Simulation summary

YScNb2O8 in P2 / HSE06 / volume: 12.1 Å³/atom
MgPb2Sn2Te5 in Imm2 / r2SCAN+rVV10+SOC / volume: 31.6 Å³/atom
LiZnInSe3 in P1 / sX-LDA / volume: 24.0 Å³/atom
AlNbO4 in P2/c / PET-MAD-S 1.6 (machine-learned potential) / volume: 10.0 Å³/atom
ordered Cd0.75Zn0.25O in Cmmm / PBEsol / volume: 12.3 Å³/atom
Al2Ga2N2PAs in Fmm2 / SG4 / volume: 15.4 Å³/atom
AgGaSe2 in P-4m2, +0.8% uniaxial strain along [110] / r2SCAN / volume: 24.8 Å³/atom [lab value: unstrained AgGaSe2 (I-42d): volume 24.42 Å³/atom (diffraction)]
Ga3Al2BAs6 in P3m1, (0001) biaxial strain, ε = +1.6% / CAM-B3LYP / volume: 21.9 Å³/atom
KSnS3 in P-1 / r2SCAN+D3(BJ) / volume: 26.3 Å³/atom
Be2Al2Si2P5N in P1, -2.4% uniaxial strain along [100] / r2SCAN / volume: 15.8 Å³/atom
MgFePt2 in P4/mmm / revTPSS / volume: 14.5 Å³/atom
SbAlO2S in P4mm / LAK / volume: 15.1 Å³/atom
Cr2FeAl in Pmmm, +2.4% biaxial strain in the (001) plane / r2SCAN / volume: 12.9 Å³/atom
ordered Sn0.125Ge0.75Si0.125 in P3m1 / r2SCAN-L / volume: 24.3 Å³/atom
Ca3Al2GaSi2NbO14 in C2 / PBEsol / volume: 11.9 Å³/atom
BaCrF6 in R-3m, (0001) biaxial strain, ε = +0.5% / r2SCAN+rVV10 / volume: 13.7 Å³/atom [lab value: unstrained BaCrF6 (R-3m): volume 13.83 Å³/atom (diffraction)]
InGa3P3Sb in P3m1, +1.6% biaxial strain in the (11-20) plane / r2SCAN+D3(BJ)-ATM+SOC / volume: 23.9 Å³/atom
VPt5 in Cmmm / BEEF-vdW / volume: 15.4 Å³/atom
La2IrGaSb in P4/mmm / r2SCAN+rVV10 / volume: 28.9 Å³/atom
Bi3O4I in P4/mmm / OFR2 / volume: 18.9 Å³/atom
Cd4SeSPo2 in I-4 / LDA / volume: 29.9 Å³/atom
Cu2FeI4 in I-42m / PBEsol / volume: 29.5 Å³/atom
FrAuS in Cmcm / LDA / volume: 35.5 Å³/atom
ordered Sn0.1Si0.9 in Imm2 / r2SCAN / volume: 21.3 Å³/atom